Formula  Space group  Case  experiment  Theory  Remark  Result
SnZrSi₂O₈  P2/c, #13  2/2 superlattice  -  HSE06  -  median optical transition energy 11.60 eV
GdAl₂ intermetallic  P6/mmm, #191  -  GdAl2 (Fd-3m): density 5.689 g/cm³ (X-ray density)  PBEsol  -  unit-cell parameter a 4.540 Å; c-axis lattice parameter 3.494 Å; crystal density 5.623 g cm⁻³; mean nearest-neighbour distance 2.797 Å; Al–neighbour distance averaged over the 3 closest atoms 2.621 Å
SrRhNiBi₂ intermetallic  P4/nmm, #129  -  -  SevenNet-l3i5 (machine-learned potential)  -  volume per atom 23.7 Å^3/atom
AgNiIn₂ intermetallic  P6̄m2, #187  -  -  r²SCAN  -  D(E) averaged from about 0.4 eV below to about 0.4 eV above E_F 0.481 states/eV per atom
Hf₄IrNi₂Zn intermetallic  R3̄m, #166  -  -  MACE-MPA-0 (machine-learned potential)  -  volume per atom 17.3 Å^3/atom
Fe3CoPt2  P2/m  -  -  PET-OMat-S (machine-learned potential)  -  bulk modulus B 205 GPa
Mg₂La₃Ga intermetallic  Cmmm, #65  -  -  SOGGA  -  D(E) averaged from about 0.4 eV below to about 0.4 eV above E_F 0.923 states/eV per atom
TaCo₂Al intermetallic  Fm3̄m, #225  -  -  LDA  doubtful  bulk modulus B 230 GPa
Mg₂Mo₂TiZrC₂  P3m1, #156  2/2 superlattice  -  LDA  -  D(E) averaged from about 0.4 eV below to about 0.4 eV above E_F 0.708 states/eV per atom
ytterbium palladium platinum antimonide Yb₂PdPtSb₂  Pmn2₁, #31  2/2 superlattice  -  r²SCAN  -  D(E) averaged from about 0.4 eV below to about 0.4 eV above E_F 5.450 states/eV per atom; shear modulus (VRH average) 36.84 GPa; aggregate Young's modulus Y (VRH) 97.10 GPa; Poisson's ratio ν_H in the Hill approximation 0.318; v_L (polycrystal) 3.637 km s⁻¹; transverse wave speed c_T in a polycrystalline solid 1.880 km s⁻¹
NbVCr₄ intermetallic  Pmma, #51  2/2 superlattice  -  r²SCAN  -  crystal density 7.503 g cm⁻³; mean nearest-neighbour distance 2.497 Å; unit-cell parameter a 4.798 Å; b-axis length 4.783 Å; c-axis lattice parameter 6.785 Å; Nb–neighbour distance averaged over the 16 closest atoms 2.859 Å
zinc cadmium gallium oxide ZnCdGa₂O₅  R3m, #160  1/1 superlattice  -  PBEsol  -  reciprocal of the direction-averaged inverse hole effective mass 0.739 mₑ
Zr₂PdAuGa₂ intermetallic  P6̄m2, #187  1/1 superlattice  -  LDA  -  D(E) averaged from about 0.4 eV below to about 0.4 eV above E_F 0.593 states/eV per atom
YAuCd  P4/mmm  -  -  LDA  doubtful: it includes the strain energy of another functional's geometry  formation energy from the elements -0.55 eV per atom
Ta2SnMoS6Se2  Pm  1 + 1 superlattice  -  HSE06  -  D(E) averaged from about 0.4 eV below to about 0.4 eV above E_F 0.265 states/eV per atom
ST12 Si  -  -  Si (P43212): a = 5.67, c = 6.79 Å (nanostructure, selected-area electron diffraction); Si (cubic, Fd-3m): density 2.33 g/cm³ (298 K)  HSE06  -  crystal density 2.590 g cm⁻³; mean nearest-neighbour distance 2.359 Å; unit-cell parameter a 5.638 Å; c-axis lattice parameter 6.797 Å; Si–neighbour distance averaged over the 4 closest atoms 2.367 Å